Simulation summary

r²SCAN+D4 run on BaCl₂, (001) thin film, ca. 9 Å thick, outermost chlorine exchanged for iodine finished: ionization energy = 6.73 eV
PBE0 run on Mo2Se3Te [P3m1] finished: calculated widest gap near the Fermi level = 1.753 eV, calculated gap between filled and empty levels = 1.753 eV; vs measured: Mo2Se3Te (alloy, P63/mmc): optical gap = 1.42 eV (1 layer, photoluminescence peak)
DFT (LDA) run on ZrMoS₄ [Pmma], neutral vacancy on the Zr sublattice, 24-atom supercell, referenced to the pure elements finished: formation energy = 6.88 eV
DFT (PBEsol) run on Ta₄WC₅ [Immm], (010)-oriented surface, 6.6 Å thin film finished: density of states within about 0.2 eV of the Fermi level = 0.461 states/eV per atom
DFT (PBEsol) run on Th2Cu, (101) film, about 9 Å thick finished: calculated band gap = 0.00 eV
DFT (PBE) run on YGa₂AlN₄ [Cmm2] finished: volume = 12.9 Å³/atom
DFT (PBEsol) run on diamond cubic Sn, (111)-oriented surface, hydrogen-terminated film, 11.3 Å thick finished: ionization energy = 4.55 eV
DFT (LDA) run on Ba2AgAuBi2 [P-6m2], neutral Bi-on-Au antisite, 24-atom cell finished: calculated gap between filled and empty levels = 0.000 eV